NbTaC (space group P3m1), -0.75% (0001) biaxial strain | DFT-PBEsol | lattice constant a 3.079 Å | lattice constant c 4.957 Å | density 11.66 g/cm³ | mean distance to the nearest neighbour 2.172 Å | shortest distance from Ta to its first shell of neighbours 2.170 Å | longest distance from Ta to its first shell of neighbours 2.170 Å
AgK5Te3 (space group P-62m) | DFT (LDA) (remark: without LO-TO splitting) | top optical phonon 159 cm-1
costibite CoSbS, pressurized to 5 GPa | DFT-PBEsol | lattice constant a 3.537 Å | lattice constant b 4.731 Å | lattice constant c 5.697 Å | density 7.412 g/cm³ | mean distance to the nearest neighbour 2.289 Å | shortest distance from S to its first shell of neighbours 2.219 Å; vs observed: CoSbS (Pmn21): a = 3.608, b = 4.873, c = 5.852 Å (diffraction, on the paper's own axes); CoSbS (marcasite type, Pmn21) at ambient pressure: density = 6.87 g/cm³ (298 K, ordered, mineral costibite, X-ray density)
Cu2InGaO4 (space group P-3m1) | MACE-MPA-0 (machine-learned potential) | elastic constant C44 27.29 GPa | Poisson's ratio (Hill average) 0.347 | longitudinal speed of sound in a polycrystal 5.579 km/s | transverse speed of sound in a polycrystal 2.697 km/s | elastic Debye temperature 384.4 K
Sn5Si3 (space group P3m1) | GFN1-xTB (tight binding) | shear modulus (Hill average) 17.52 GPa | Young's modulus (Hill average) 46.79 GPa | elastic constant C11 65.31 GPa | elastic constant C12 30.42 GPa | elastic constant C13 35.76 GPa | elastic constant C33 103.1 GPa
TiSi2C3 (space group P63mc) | PET-MAD-S 1.6 (machine-learned potential) | volume 11.2 Å³/atom
WNbS3Se, sheet, +0.75% uniaxial strain in its plane, at right angles to a shortest lattice vector | DFT (LDA) | density of states within about 0.2 eV of the Fermi level 0.522 states/eV per atom
NiVSi (space group F-43m) | PET-OMat-S (machine-learned potential) | energy of formation -0.36 eV/atom
fcc Cu | GFN1-xTB (tight binding) | longitudinal speed of sound in a polycrystal 3.562 km/s | transverse speed of sound in a polycrystal 1.527 km/s | elastic Debye temperature 213.3 K; vs observed: longitudinal speed of sound = 4759 m/s, or 4.759 km/s (fcc, bulk waves), transverse speed of sound = 2270 m/s (298 K, rolled), Debye temperature = 342 K (value at absolute zero)
Os5Mn2B4 (space group Pbam) | DFT-PBE | net moment 0.71 μB/atom
AlGaIn4N6 (space group P3m1) | GFN1-xTB (tight binding) | bulk modulus 83 GPa
AlKTe2 (space group I4/mcm) | GW (G0W0 from PBE) | calculated smallest direct gap 2.847 eV
Al6GaSbAs6 (space group Imm2) | PET-OMAD-S+D3(BJ) (machine-learned potential) | elastic Debye temperature 336.9 K
NiHg (space group Pm-3m) | DFT-PBEsol | density of states within about 0.2 eV of the Fermi level 0.606 states/eV per atom | mean Fermi velocity 5.285 10⁵ m/s
rhombohedral AlLaO3, +2% [0001] uniaxial strain | SevenNet-l3i5+D3(BJ) (machine-learned potential) | energy relative to the unstrained cell 4.515 meV/atom | uniaxial stress, positive in tension 6.591 GPa
CuCl2, sheet, +1% biaxial strain in its plane | DFT-PBEsol | net moment 0.00 μB/atom
4H-ZnS, initialized in the P63mc phase | PET-OMat-S (machine-learned potential) | energy of formation -0.82 eV/atom; vs observed: ZnS (sphalerite, F-43m): formation enthalpy = -206 kJ/mol (298 K)
PbSi5N8 (space group Pm) | DFT-r2SCAN (remark: doubtful: it includes the strain energy of another functional's geometry) | energy of formation -0.74 eV/atom
ordered MgS0.25Se0.25Te0.5 (space group P-42m), -1% (001) biaxial strain | HSE06@PBE | calculated smallest direct gap 2.609 eV
LiGaAsCl (space group I212121), -2% biaxial strain in the (010) plane | PET-MAD-S 1.6+D3(BJ) (machine-learned potential) | lowest optical phonon at the zone centre (negative if imaginary) 86.86 cm⁻¹
ordered LiCaSb0.5As0.5 (space group Pmm2), -1.2% [100] uniaxial strain | DFT-PBE | density of states within about 0.2 eV of the Fermi level 0.229 states/eV per atom | energy relative to the unstrained cell 0.900 meV/atom | uniaxial stress, positive in tension -0.716 GPa
Hf2PbBaO6 (space group P4/mmm) | SCAN (remark: doubtful) | hole mass (harmonic mean over directions) 1.570 m_e
MoPbO5 (space group Amm2) | DFT-HSE06 | calculated smallest direct gap 1.753 eV
ZrC (space group R-3m) | DFT-PBEsol | calculated band gap 0.00 eV
rock-salt InN (space group Fm-3m) | DFT-PBE | bulk modulus 161 GPa; vs observed: bulk modulus = 170 GPa (rocksalt)
PbGe4Se3Te2 (space group R3m), -1.2% (0001) biaxial strain | DFT-PBEsol (remark: doubtful: the gap is so narrow that the bands may be inverted) | mean electron mass 0.20 m_e
ordered CsPbCl1.5I0.5Br (space group Pmm2), +2% (001) biaxial strain | DFT-PBEsol | calculated smallest direct gap 1.511 eV
SbAlPAs (space group Pmm2) | DFT-PBEsol | energy of formation -0.06 eV/atom
zinc-blende InP, -2% [111] uniaxial strain | r2SCAN+rVV10 | calculated band gap 1.02 eV; vs observed: unstrained InP (zincblende, F-43m): band gap = 1.42 eV
ordered In0.25Ga0.5Al0.25Sb (space group Cm) | MACE-MPA-0 (machine-learned potential) | volume 31.3 Å³/atom
ReMoW2S8 (space group Cm), -1% (100) biaxial strain | PBE+D3(BJ) | density of states within about 0.4 eV of the Fermi level 0.226 states/eV per atom | energy relative to the unstrained cell 2.816 meV/atom | mean in-plane stress, positive in tension -2.476 GPa
AgAsO2 (space group C2), +1.5% uniaxial strain along [001] | DFT-PBEsol | volume 16.3 Å³/atom